DFT results

Within DFT-HSE06, S2Sn (space group #227) is found to have a calculated energy band gap of 2.1 eV. In the lab, S2Sn (P-3m1) shows a band gap of 2.1 eV (n-type).

Y4NbV3Si4 (space group I-42m) was studied in DFT-r2SCAN (remark: doubtful), where its calculated energy band gap equals 0.0 eV.

BSe (space group R-3m) (+1.6% biaxial strain in the (0001) plane, other dimensions held) was studied in r2SCAN+D3(BJ), where its average distance from each atom to its closest neighbor equals 1.896 Å, its d_min(B–first shell) equals 1.679 Å and its maximum distance from B to its first-shell neighbors equals 1.679 Å.

Within DFT-PBEsol, Al4Cu2IrRu (space group #35) is found to have a Debye temperature from elastic constants of 461.4 K.

Within DFT-PBEsol, D022 Pt3V ((100) biaxial strain, ε∥ = +3%, ε⊥ = 0) (remark: without LO-TO splitting) is found to have a maximum zone-center phonon frequency (no LO-TO splitting) of 160 cm⁻¹.

Al3AsSb2 (space group #119) (ε_biax = -2.4% in the (001) plane) was studied in DD-RSH-CAM, where its calculated energy band gap equals 1.5 eV.

LaRh2B2C (space group I4/mmm) was studied in r2SCAN+D3(BJ)-ATM, where its volume per atom equals 13 Å^3/atom.

As4Ba4HgZn3 (space group #1) was studied in MACE-MPA-0 (machine-learned potential), where its bulk modulus B0 equals 35 GPa.

Within DFT-r2SCAN, AlAsGaIn2Sb3 (space group #1) (ε_biax = +1% in the (001) plane) is found to have a maximum distance from Al to its first-shell neighbors of 2.693 Å and a relative change in the (001) interplanar spacing of -0.999 %.

Within DFT (LDA), BrF2Na (space group #194) (uniaxial ε_[0001] = -1.5%, ε⊥ = 0) is found to have an E_strained − E_unstrained of 1.017 meV atom⁻¹ and an axial stress under uniaxial loading (tensile positive) of -1.342 GPa.

Within DFT-PBEsol, MgAl2TiO6 (space group R-3) (remark: doubtful) is found to have an average electron effective mass of 3.53 m_e.

Within r2SCAN+rVV10, Ge3Si3Sn4 (space group #8) is found to have a volume per atom of 26 Å^3/atom.

Within DFT (LDA), NbPbRh (space group #216) is found to have a frequency of the lowest Γ-point optical mode (negative values denote imaginary frequencies) of 164.5 cm⁻¹ and a birefringence (ne − no) of 0.000.

Within DFT-PBEsol, GeO4Zr (space group #65) is found to have a formation energy from the elements of -2.5 eV per atom.

Mg2MoO5 (space group #63) was studied in DFT (LDA), where its calculated energy band gap equals 1.7 eV.

AlN4Sc3 (space group #221) (-1.5% axial strain in the [001] direction) was studied in DFT-HSE06, where its calculated energy band gap equals 1.4 eV.

Au2Mg2P4Sr3 (space group #164) was studied in PET-OMAD-S (machine-learned potential), where its stiffness matrix element C44 equals 38.41 GPa, its polycrystalline Poisson's ratio ν (Hill average) equals 0.234, its polycrystalline longitudinal elastic wave velocity vl equals 4.542 km/s, its isotropic aggregate VS equals 2.675 km/s and its Debye temperature from elastic constants equals 312.2 K.

BiO2 (space group #15) (uniaxial ε_[001] = +3%, ε⊥ = 0) was studied in DFT-HSE06, where its calculated direct band gap equals 2.265 eV, its E_strained − E_unstrained equals 7.153 meV atom⁻¹ and its axial stress under uniaxial loading (tensile positive) equals 5.630 GPa. Experimentally, unstrained BiO2 (C2/c) has a band gap of 2.0 eV (powder).

AlCo4Ga5Ir2 (space group #139) was studied in DFT-PBEsol, where its mixing energy relative to IrCo2Al3 and IrCo2Ga3 in the P4/mmm structure equals 12.23 meV atom⁻¹, its polycrystalline Poisson's ratio ν (Hill average) equals 0.310, its polycrystalline longitudinal elastic wave velocity vl equals 5.459 km/s, its isotropic aggregate VS equals 2.863 km/s and its Debye temperature from elastic constants equals 413.9 K.

Al3Ga2NiSc3 (space group #189) was studied in PET-OMat-S (machine-learned potential), where its GH equals 68.43 GPa, its E_Hill equals 164.8 GPa, its stiffness matrix element C11 equals 174.5 GPa, its stiffness matrix element C12 equals 42.21 GPa, its stiffness matrix element C13 equals 64.70 GPa and its stiffness matrix element C33 equals 144.3 GPa.

Na2NiO4Zn (space group #10) (+1.2% axial strain in the [100] direction) was studied in AM05, where its D(E) averaged from about 0.2 eV below to about 0.2 eV above EF equals 0.387 states/eV per atom.

Within r2SCAN+D3(BJ), Mo2ReSSe5 (space group #8) ((001) biaxial strain, ε∥ = -2.4%, ε⊥ = 0) is found to have a D(E) averaged from about 0.2 eV below to about 0.2 eV above EF of 0.408 states/eV per atom and an avg. in-plane stress (+ = tension) of -4.714 GPa.

Within SevenNet-0 (machine-learned potential), AsIn4P3 (space group #8) (using the In4SbP3 cell parameters) is found to have a frequency of the lowest Γ-point optical mode (negative values denote imaginary frequencies) of 54.08 cm⁻¹.

Al2C4Mo5Ti (space group #156) was studied in PET-OMAD-S (machine-learned potential), where its stiffness matrix element C44 equals 138.2 GPa, its polycrystalline Poisson's ratio ν (Hill average) equals 0.272, its polycrystalline longitudinal elastic wave velocity vl equals 6.907 km/s, its isotropic aggregate VS equals 3.866 km/s and its Debye temperature from elastic constants equals 557.5 K.

Within MACE-MPA-0 (machine-learned potential), MgPt2Ni (space group Cmmm) (+2.25% shear strain between [010] and [100]) is found to have a frequency of the lowest Γ-point optical mode (negative values denote imaginary frequencies) of 60.13 cm⁻¹.

Within HISS+SOC, C4Ta3Zr (space group #221) is found to have a D(E) averaged from about 0.2 eV below to about 0.2 eV above EF of 0.247 states/eV per atom.

MoSi2-type AlCr2 (ε_biax = -1.6% in the (110) plane) was studied in TM, where its volume per atom equals 12 Å^3/atom.

Within DFT (LDA), Fe2Ga2S5 (space group #164) (+1.2% axial strain in the [11-20] direction) (remark: not the ground state) is found to have a D(E) averaged from about 0.2 eV below to about 0.2 eV above EF of 0.926 states/eV per atom, a spin polarisation near the Fermi level of -65.91 % and a largest on-site spin moment of 3.094 μ_B.

NiSn (space group #63) was studied in DFT-r2SCAN, where its frequency of the lowest Γ-point optical mode (negative values denote imaginary frequencies) equals 101.4 cm⁻¹.

Mg4SiGeO8 (space group F-43m) was studied in PET-MAD-S 1.6 (machine-learned potential), where its GH equals 116.8 GPa, its E_Hill equals 285.6 GPa, its highest phonon frequency at q = 0 for the cell used in the calculation equals 779.5 cm⁻¹, its mixing energy relative to Mg2SiO4 and Mg2GeO4 in the Fd-3m structure equals 4.324 meV atom⁻¹, its polycrystalline Poisson's ratio ν (Hill average) equals 0.223 and its polycrystalline longitudinal elastic wave velocity vl equals 9.063 km/s.

vacancy-ordered double perovskite Cs2I6Te was studied in DFT-r2SCAN, where its volume per atom equals 47 Å^3/atom.

InGa4Sb2P3 (space group Cm) was studied in DFT-HSE06, where its average electron effective mass equals 0.09 m_e.